Calculated properties

According to B3LYP, Na$_{2}$MoO$_{4}$ (sodium molybdate) (space group #141) has a calculated largest energy gap near the Fermi level of 6.260 eV and a calculated occupied-unoccupied gap of 6.260 eV. Experiment gives Na2MoO4 (Fd-3m) an optical gap of 4.57 eV (absorption edge from [F(R)hv]^2 plot, UV-Vis diffuse reflectance).
According to DFT (PBEsol), the (11-20) surface of LaAl2Ge2 (space group P-3m1) (6.5 Å film) has a calculated band-gap energy of 0.00 eV. As measured, bulk LaAl2Ge2 (P-3m1) has a band gap of 0 eV (a metal, no gap).
At the SevenNet-0 (machine-learned potential) level, the (110) surface of ZrSiO4 (space group I41/amd) (7.0 Å film) shows a specific surface energy of 1.13 J/m².
At the DFT (PBE) level, ferroelectric lithium tantalate(11-20) surface (film 7.7 angstroms in thickness) shows an E$_{vac}$ − E$_{CBM}$ of 4.03 eV.
According to PBE+D3(BJ), a nanosheet of Hf$_{2}$ZrS$_{5}$Se (space group #8) (2 monolayers) has an ionization energy of 6.05 eV.
At the DFT-LDA level, L12 Ni$_{3}$Fe(111) surface (space group #221) (film 4.1 angstroms in thickness) shows a net spin moment of 1.17 μB per atom.
According to r2SCAN+rVV10, the neutral indium vacancy (V$_{\mathrm{In}}$) (next to 5 Au and 8 In) in AuIn$_{2}$ (space group #129) (In-rich case, periodic cell with 24 atoms) (remark: doubtful: it includes the strain energy of another functional's geometry) has an energy of formation of 0.87 eV.
According to EAM (force field), bcc tantalum(111) surface (film 10.4 angstroms in thickness) has a specific surface energy of 2.53 J/m². In the lab, Ta (Im-3m) shows a mean surface energy of 2.5 J/m² (solid-vapor, at the melting point).
At the DFT (PBEsol) level, CaTlScN$_{2}$(11-20) surface (space group #160) (film 3.4 angstroms in thickness) shows an ionization energy of 3.07 eV.
According to DFT (PBEsol), a slab model of the (10-10) surface of CrFe$_{2}$ (approx. thickness: 10 Å, orientation: {211} (parent cubic basis), substitution: Ni for outermost Fe) has a DOS within ~0.2 eV of E$_{F}$ of 1.260 states/eV per atom, a degree of spin polarisation around E$_{F}$ of 0.23 % and a largest local magnetic moment (spin contribution) of 1.987 Bohr magnetons.
According to DFT (PBE), the (010) surface of YInB2N4 (space group Cm) (4.3 Å film) has an E$_{vac}$ − E$_{CBM}$ of 3.51 eV.
At the r2SCAN meta-GGA level, Ca substituting for Sr in BaSrF4 (space group R-3m) (1 in 4) (remark: doubtful: it includes the strain energy of another functional's geometry) shows a substitution energy E$_{sub}$ of 0.34 eV.
According to DFT (PBE), a sheet of Ti3TeS2Se3 has a calculated band-gap energy of 0.00 eV.
At the PET-OMAD-S+D3(BJ) (machine-learned potential) level, a nanosheet of InGa$_{3}$Se$_{4}$ (space group #11) (1-layer-thick film) shows a cleavage energy of 0.48 J/m².
According to DFT (PBEsol), a neutral O vacancy in Na3SbO3 (space group I-43m) (28-atom cell) has a largest atomic shift in the host crystal of 0.230 Å.
At the PET-OMat-S (machine-learned potential) level, the (110) surface of CoPd (space group Pmmm) (6.4 Å film) shows a specific surface energy of 1.52 J/m².
At the HSEsol level, the neutral sulfur vacancy (V$_{\mathrm{S}}$) (site 2 of 3) in TiP$_{2}$S$_{6}$ (space group #43) (simulation box of 36 atoms) shows a calculated largest energy gap near the Fermi level of 1.954 eV and a calculated occupied-unoccupied gap of 1.954 eV.
At the r2SCAN meta-GGA level, V$_{2}$WO$_{8}$ (space group #3) shows an a-axis length of 3.693 Å, a unit-cell parameter b of 3.972 Å, a lattice parameter c of 9.811 Å, a calculated density of 4.861 g cm⁻³, a mean nearest-neighbour distance of 1.742 Å and a mean nearest-neighbour (NN) distance of tungsten for a coordination number of 5 of 1.863 Å.
At the DFT (PBEsol) level, CrGeTe$_{2}$ (space group #58) shows an a-axis length of 6.695 Å, a unit-cell parameter b of 7.176 Å, a lattice parameter c of 4.038 Å, a calculated density of 6.502 g cm⁻³, a mean nearest-neighbour distance of 2.835 Å and a minimum interatomic distance of 2.823 Å.
According to PET-OMAD-S (machine-learned potential), In$_{8}$AlGaP$_{6}$As$_{4}$ (space group #1) has a G$_{H}$ of 29.57 GPa, an aggregate Young's modulus Y (VRH) of 76.55 GPa, an ω$_{max}$(Γ) of the simulation cell of 364.5 1/cm, an enthalpy of mixing ΔH$_{mix}$ from the Cm end members In$_{4}$GaP$_{3}$As$_{2}$ and In$_{4}$AlP$_{3}$As$_{2}$ of 0.205 meV/atom, a Voigt-Reuss-Hill Poisson ratio ν$_{VRH}$ of 0.294 and a Vickers hardness H$_{V}$ from an empirical formula of 4.465 GPa.
At the DFT (PBE) level, Ga$_{3}$AlAs$_{2}$Sb$_{2}$ (space group #156) (remark: doubtful) shows a second-order elastic constant C$_{44}$ of 26.34 GPa, a Voigt-Reuss-Hill Poisson ratio ν$_{VRH}$ of 0.250, a Vickers hardness H$_{V}$ from an empirical formula of 4.824 GPa, a speed of sound (longitudinal, polycrystalline) of 4.427 km/s, a polycrystalline transverse sound velocity of 2.556 km/s and a θ$_{D}$ from the mean sound velocity of 282.6 K.
According to r2SCAN meta-GGA, GeSi$_{2}$(100) surface (space group #44) (7.8 Å film with H-terminated surfaces) has a centre-to-centre vertical distance between the film's highest and lowest atoms other than hydrogen of 5.817 Å and a shortest distance between non-H atoms of 2.341 Å.
According to DFT (PBE), a cadmium-for-aluminum substitution (Cd$_{\mathrm{Al}}$) in In$_{2}$AlAsSb$_{2}$ (space group #156) (1 out of 4) has a substitution energy E$_{sub}$ of 0.16 eV.
According to PW91, a neutral aluminum monovacancy (6-fold site) in InGaAl2O6 (space group Cm) (30-atom cell, from the pure elements) (remark: doubtful: it includes the strain energy of another functional's geometry) has an energy of formation of 12.08 eV.